Computed values

At the PBEsol level, YTiO3 (#221) shows a formation enthalpy of -3.12 eV per atom.

At the PBEsol level, ordered Sn0.25Si0.5Ge0.25O2 (#5) (+3.6% [010] uniaxial strain) shows an E_strained − E_unstrained of 1.773 meV/atom and a uniaxial stress (+ tensile, − compressive) of 1.073 GPa.

At the HSE06 level, stibnite-type Bi2S3 shows a computed direct band gap of 2.061 eV. Experimentally, Bi2S3 (Pnma) has a smallest direct gap of 1.7 eV (electrodeposited film).

At the MACE-MPA-0 (machine-learned potential) level, SrNbRu2Si2 (P4mm) shows a formation enthalpy of -0.36 eV per atom.

At the PBEsol+SOC level, a two-dimensional structure of ordered Hf0.5Ti0.5SSe (uniaxial Δa/a0 = +2.4%, with a the shortest lattice vector) shows an ionization potential (IP) of 5.46 eV.

At the rigid-ion Morse (force field) level, TiSi2O6 (C222) (at 3 GPa) shows a volume of 15.1 Å^3/atom.

At the PBEsol level, TaSrSe2 (#187) shows a formation enthalpy of -0.71 eV per atom.

At the PBEsol level, HfSi5C6 (P3m1) shows a me* of 0.93 mₑ.

At the rev-vdW-DF2 level, half-Heusler TiNiSn (#216) (biaxial ε∥ = +0.75%, (001) plane) shows an E_strained − E_unstrained of 1.474 meV/atom and a mean biaxial stress (tension positive) of 1.768 GPa.

According to PET-OMat-S+D3(BJ) (machine-learned potential), AlBN2 (#115) (biaxial ε∥ = -2.4%, (001) plane) has a volume of 7.8 Å^3/atom.

At the PBE level, ilmenite-type ZnSiO3 shows a computed bandgap of 3.61 eV.

According to PBE+D3(BJ), TaSn2S6 (#164) has a DOS within ~0.2 eV of EF of 0.230 states/eV per atom.

At the r2SCAN level, HfZr3CN3 (Amm2) (-3.6% uniaxial strain along [001]) shows a DOS within ~0.2 eV of EF of 0.254 states/eV per atom, an E_strained − E_unstrained of 29.69 meV/atom and a uniaxial stress (+ tensile, − compressive) of -22.97 GPa.

At the WC level, Lu4PdCd (#216) (in the Lu4NiCd lattice) shows a DOS within ~0.4 eV of EF of 0.830 states/eV per atom.

According to PBEsol, Li4NCl (#166) (biaxial ε∥ = -2%, (0001) plane) has a me* of 0.41 mₑ.

At the PBE level, TiNi6Ge3Si3 (#187) shows a DOS within ~0.4 eV of EF of 0.599 states/eV per atom, a spin polarization near the Fermi level of -2.03 % and a largest local spin magnetic moment μ_spin of 0.382 μ_B.

At the PBE level, Fe3AlB (#221) shows a volume of 11.1 Å^3/atom.

According to PBEsol, TiWCB (#160) has a formation enthalpy of -0.49 eV per atom.

According to Tersoff (force field), ordered Ge0.25Si0.75 (#31) (biaxial ε∥ = +1.5%, (001) plane) (remark: without LO-TO splitting) has a top zone-centre optical mode of 515 cm-1. As measured, Ge0.25Si0.75 (diamond-type random alloy, Fd-3m) has a highest zone-centre phonon of 502 cm⁻¹ (film, 300 K, Raman scattering).

At the PET-MAD-S 1.6 (machine-learned potential) level, ordered Sb1.5As3.5Ga2 (#160) (remark: doubtful: the cells may differ in a second way, such as a distortion that only some of them made, so their differences needn't come from the stated change) shows a bulk modulus B of 49 GPa.

According to HSE06, cubic perovskite RbMgF3 (#221) has a computed direct band gap of 9.731 eV.

According to HSE06@PBE, ordered In0.5Ga0.5N (#26) has a computed direct band gap of 1.570 eV. As measured, In0.5Ga0.5N (alloy, wurtzite, P63mc) has a band gap of 1.75 eV (film, 295 K, optical absorption).

According to PBE, In4P2AsSb (Cm) has a volume of 29.6 Å^3/atom.

According to LDA, CaCu2Si2 (#139) has a unit-cell edge length a of 3.973 Å, a c-axis lattice parameter of 9.716 Å, a crystallographic density Dx of 4.835 g/cm^3, an average nearest-neighbor distance ⟨dNN⟩ of 2.488 Å, a minimum first-shell distance around Ca of 3.045 Å and a maximum distance from Ca to its first-shell neighbors of 3.138 Å. Experiment gives it a = 4.04, c = 10 Å.